DFT results

| compound | space group | system | method | result | experiment |
|---|---|---|---|---|---|
| Sc5Ni2Sb | I4/mcm, no. 140 | - | DFT-r2SCAN | volume 19.8 Å³/atom | - |
| HgGa4As4Se | R3m, no. 160 | - | r2SCAN+rVV10 | magnetic moment 0.00 μB/atom | - |
| Mn3Al4 | Immm | - | r2SCAN+DMFT at 600 K with a fixed double counting, paramagnetic, with an assumed rate for phonons | resistivity at 600 K by DMFT 196 μΩ cm; Seebeck coefficient at 600 K by DMFT 7.3 μV/K | - |
| AgInS2 | Pna21 | (100) surface | DFT-r2SCAN | surface energy 0.44 J/m2 | - |
| rock-salt ScS | Fm-3m | - | isotropic Eliashberg theory in r2SCAN | superconducting temperature by isotropic Eliashberg theory 8.5 K | superconducting temperature 4.8 K (by specific heat, on a polycrystal) |
| KNi4P2 | Cmmm, no. 65 | - | DFT-r2SCAN | density 5.06 g/cm³; energy above competing phases 96 meV/atom; cohesive energy 4.15 eV/atom; states at Fermi level 0.77 per eV per atom | - |
| cadmium(II) telluride | - | - | r2SCAN with independent particles and G0W0's gap, at long wavelengths | long-wave birefringence by independent particles 0.000; long-wave refractive index by independent particles 2.62 | refractive index 2.75 (zincblende, at 1400 nm, 300 K) |
| Ba4Mo3O10 | Cmce, no. 64 | no spin | DFT-r2SCAN | formation energy -2.58 eV/atom | - |